According to PBE, O3PbTi [P4mm, #99] (remark: doubtful: it relaxed to a cell whose proportions differ from the given one's by over 8%) has a volume of 14 Å³ per atom. Measurements on it find a volume of 12.66 Å³/atom (90 K, diffraction).
According to MACE-MPA-0 (machine-learned potential), 1T-LiSe2Ti has a volume of 19 Å³ per atom.
At the LDA level, ordered Sc0.5Al0.5N [R-3m, #166] shows a volume of 9 Å³ per atom.
At the PBE+D3(BJ) level, LiLu [Pm-3m, #221] shows a volume of 23 Å³ per atom.
According to PBEsol, SiTa2 [I4/mcm, #140] has a volume of 16 Å³ per atom.
At the PBE+D3(BJ) level, KMgH3 [Pm-3m] shows a volume of 12 Å³ per atom. Measurements on it find a volume of 13.04 Å³/atom (diffraction).
According to PBEsol, GeIrRuSi [P4mm, #99] has a volume of 13 Å³ per atom.
At the r2SCAN level, N4NbTi2Zr [P4/mmm, #123] shows a volume of 11 Å³ per atom.
At the PBE level, LiNaSe [F-43m, #216] shows a volume of 23 Å³ per atom.
According to PBEsol, fcc Pt (+4.5% uniaxial strain along [110]) has a volume of 15 Å³ per atom. In the lab, unstrained Pt (Fm-3m) shows a volume of 15.08 Å³/atom (diffraction).
At the r2SCAN level, Ni3P [P6_322, #182] shows a volume of 12 Å³ per atom. Measurements on Ni3P (I-4) find a volume of 10.98 Å³/atom (diffraction).
At the LDA level, B2 AgLi shows a volume of 14 Å³ per atom. When it is measured, the volume is 15.90 Å³/atom (diffraction).
According to PBE+D3(BJ), fcc Sn has a volume of 27 Å³ per atom. Experimentally, Sn (I41/amd) has a volume of 27.06 Å³/atom (298 K, diffraction).
According to AM05, alpha-NaAlO2 [R-3m] has a volume of 10 Å³ per atom.
At the LDA level, Li8O3S [Pm-3m, #221] shows a volume of 9 Å³ per atom.
According to PET-MAD-S 1.6 (machine-learned potential), B2 IrAl [Pm-3m] (at 6 GPa) has a volume of 13 Å³ per atom.